tetragonal Mg3SnTe4 (I-42m) | PET-OMAD-S (machine-learned potential) | volume 36 Å³/atom
orthorhombic CsPSSe2 (Immm), -0.8% uniaxial strain along [100] | MS1 | calculated band gap 2.0 eV
Mn2Fe3 (C2/m) | MACE-MPA-0 (machine-learned potential) | shear modulus (Hill average) 78.31 GPa | Young's modulus (Hill average) 187.3 GPa | Poisson's ratio (Hill average) 0.196 | longitudinal speed of sound in a polycrystal 4.981 km/s | transverse speed of sound in a polycrystal 3.062 km/s | elastic Debye temperature 451.9 K
orthorhombic AgCuIn2 (Amm2) | rev-vdW-DF2 | density of states within about 0.2 eV of the Fermi level 0.297 states/eV per atom
TaNbMo (Imma), on the lattice of ZrNbMo | r2SCAN+SOC | density of states within about 0.2 eV of the Fermi level 0.471 states/eV per atom
monoclinic Sr4GeTeI2 (P2/m), +1.5% uniaxial strain along [100] | HISS | calculated smallest direct gap 0.772 eV | energy relative to the unstrained cell 1.060 meV/atom | uniaxial stress, positive in tension 0.579 GPa
trigonal indium sulfide | DFT-LDA | volume 22 Å³/atom; vs experimental value: In2S3 (R-3c): volume 21.83 Å³/atom (diffraction)
cubic ZrPt4Sn (F-43m) | HSE06 hybrid DFT | Poisson's ratio (Hill average) 0.368 | longitudinal speed of sound in a polycrystal 4.309 km/s | transverse speed of sound in a polycrystal 1.968 km/s | elastic Debye temperature 254.8 K
orthorhombic Sr2CuZn (Amm2) | DFT-LDA | volume 26 Å³/atom
tetragonal CsRbNa2Se2 (P4mm) | HSE06 hybrid DFT | mean electron effective mass 0.26 m_e
trigonal GaAl2N3 (P-3m1) | DFT (PBEsol) | volume 9 Å³/atom
tetragonal PbPtO4 (I4_1md) | DFT (PBEsol) | formation energy -0.7 eV/atom
tetragonal silver zinc phosphate (I-4) | DD-r2SCANH | calculated band gap 5.8 eV
hcp Fe (P63/mmc) | PET-OMAD-S (machine-learned potential) | bulk modulus 307 GPa; vs experimental value: Fe (α, Im-3m): bulk modulus 170 GPa
rhombohedral CdPbF6 (R-3), -1.5% biaxial strain in the (0001) plane | DFT (PBEsol) (remark: without LO-TO splitting) | highest zone-center phonon frequency 520 cm-1
SrRu2SiP (I4mm) | mBEEF | density of states within about 0.2 eV of the Fermi level 0.431 states/eV per atom
orthorhombic V5Cu (Cmmm) | HSE06 hybrid DFT (remark: doubtful: it includes the strain energy of another functional's geometry) | formation energy 0.1 eV/atom
tetragonal ordered PbS0.4Se0.6 (I4/mmm), +3% biaxial strain in the (001) plane, other dimensions held | AM05 | calculated band gap 0.4 eV
Sn3Se4 (Pbam) | DFT (PBEsol) | density of states within about 0.4 eV of the Fermi level 0.159 states/eV per atom | shear modulus (Hill average) 18.27 GPa | Young's modulus (Hill average) 44.88 GPa | Poisson's ratio (Hill average) 0.228 | longitudinal speed of sound in a polycrystal 2.995 km/s | transverse speed of sound in a polycrystal 1.777 km/s
WCo3Al2 (P4/mmm) | DFT (PBEsol) | bulk modulus 230 GPa
tetragonal Ti2Co (I4/mcm) | DFT (PBEsol) | lowest optical phonon at the zone centre (negative if imaginary) 125.0 cm⁻¹
tetragonal Ag3AuAl4 (I4mm) | DFT (PBEsol) | formation energy -0.2 eV/atom
hexagonal YZrB4 (P6/mmm) | HSE12 | volume 11 Å³/atom
tetragonal LaHf2Ga2 (I4/mmm) | r2SCAN meta-GGA | formation energy -0.4 eV/atom
Nb2AuC (R-3m), +1.5% biaxial strain in the (10-10) plane, other dimensions held | r2SCAN meta-GGA | calculated band gap 0.0 eV
orthorhombic ordered Ba0.75Ca0.25Te (Cmmm) | GLLB-SC (remark: doubtful) | mean electron effective mass 0.40 m_e
BaPtO3 (Cmcm) | DFT (PBEsol) | highest zone-centre vibration of the computed cell 573.5 cm⁻¹
monoclinic Ca2ZnNi2 (C2/m) | r2SCAN-L | density of states within about 0.4 eV of the Fermi level 0.549 states/eV per atom
Ti4CP2N (P-3m1) | PET-OMAD-S (machine-learned potential) | volume 12 Å³/atom
monoclinic ScBi2AsSe4Te2 (Cm) | HSE06+D3(BJ) (remark: doubtful: it includes the strain energy of another functional's geometry) | energy of mixing from ScAs3Se4Te2 and ScBi3Se4Te2 in the Cm structure 28.48 meV/atom
V2Ru3 (I4/mmm) | DFT (PBEsol) | volume 13 Å³/atom
zincblende cadmium selenide, +2.4% biaxial strain in the (110) plane | DFT (PBEsol) | calculated smallest direct gap 0.258 eV; vs experimental value: unstrained CdSe (sphalerite, F-43m): band gap 1.7 eV (300 K, direct)